DFT results

formula, space group, theory, electronic band gap at the r2SCAN level without SOC [eV], lab value
Ag2HgSiO4, Fmm2, DFT-r2SCAN, 0.09, -
orthorhombic CsNaSnO3, "Cmcm, no. 63", DFT-r2SCAN, 2.53, -
YP3O9, C2221, DFT-r2SCAN, 6.41, -
tetragonal CaMgB12, "P4/mmm, no. 123", DFT-r2SCAN, 0.31, -
monoclinic InAlI4, "P21/m, no. 11", DFT-r2SCAN, 3.06, -
monoclinic Ga2SeS2, "Cc, no. 9", DFT-r2SCAN, 1.68, -
KCa2NpO6, R3, DFT-r2SCAN, 1.53, -
orthorhombic Ba3GeO, "Imma, no. 74", DFT-r2SCAN, 0.21, "Ba3GeO (orthorhombic inverse perovskite, Pnma): band gap 0.58 eV (ceramic, 300 K, diffuse reflectance)"
orthorhombic C18H12BeN2O2S2, "Aea2, no. 41", DFT-r2SCAN, 2.45, -
Na4Ag2SbP, Amm2, DFT-r2SCAN, 0.93, -
monoclinic CdP2O6 (cadmium metaphosphate), "C2/c, no. 15", DFT-r2SCAN, 4.93, -
monoclinic K(NH3)2Cl, "C2/c, no. 15", DFT-r2SCAN, 5.15, -
monoclinic Ba5SiO4Cl6, "C2/c, no. 15", DFT-r2SCAN, 5.36, -
triclinic C9H9NO2, "P-1, no. 2", DFT-r2SCAN, 3.13, -
CsRbNaAs, P-3m1, DFT-r2SCAN, 0.69, -
rhombohedral BiCd3GaO6, "R3m, no. 160", DFT-r2SCAN, 0.47, -
monoclinic Th(SO4)(TeO3), "P21/c, no. 14", DFT-r2SCAN, 4.89, -
triclinic C14H14O5, "P-1, no. 2", DFT-r2SCAN, 2.25, -
monoclinic Ca6Bi2AsP, "P21/c, no. 14", DFT-r2SCAN, 1.34, -
monoclinic In2TiF8, "C2/m, no. 12", DFT-r2SCAN, 2.15, -
arsenopyrite-type FeSbS, -, DFT-r2SCAN, 0.84, -
monoclinic TeSeO, "P21/m, no. 11", DFT-r2SCAN, 1.53, -
C38H32F2N2Si2, P-1, DFT-r2SCAN, 2.20, -
RaZnAsF, P4/nmm, DFT-r2SCAN, 0.45, -